First-principles data

GGA-PBE run on chalcopyrite CuGaSe2, +1.5% biaxial strain in the (001) plane (remark: without LO-TO splitting) finished: top optical phonon = 224 cm⁻¹ [measured: unstrained CuGaSe2 (I-42d): highest zone-centre phonon 257 cm⁻¹ (polarised infrared reflectivity)]
GGA-PBE run on TeMoO6 (No. 99), on the lattice of WMoO6 (remark: without LO-TO splitting) finished: top optical phonon = 936 cm⁻¹
GFN1-xTB (tight binding) run on B2NP (No. 160) (remark: without LO-TO splitting) finished: top optical phonon = 953 cm⁻¹
GGA-PBEsol run on In3GaAs4 (R3m), +1.6% biaxial strain in the (0001) plane (remark: without LO-TO splitting) finished: top optical phonon = 242 cm⁻¹
r2SCAN meta-GGA run on SrGaGeH (P3m1) (remark: without LO-TO splitting) finished: top optical phonon = 1189 cm⁻¹
PET-OMat-S (machine-learned potential) run on Co9Pd (No. 38) (remark: without LO-TO splitting) finished: top optical phonon = 261 cm⁻¹
SevenNet-l3i5 (machine-learned potential) run on PbSn2Se3 (No. 164), -1.5% uniaxial strain along [0001] (remark: without LO-TO splitting) finished: top optical phonon = 153 cm⁻¹
PET-OMat-S (machine-learned potential) run on V2ZrSnH2 (No. 25) (remark: doubtful; without LO-TO splitting) finished: top optical phonon = 1034 cm⁻¹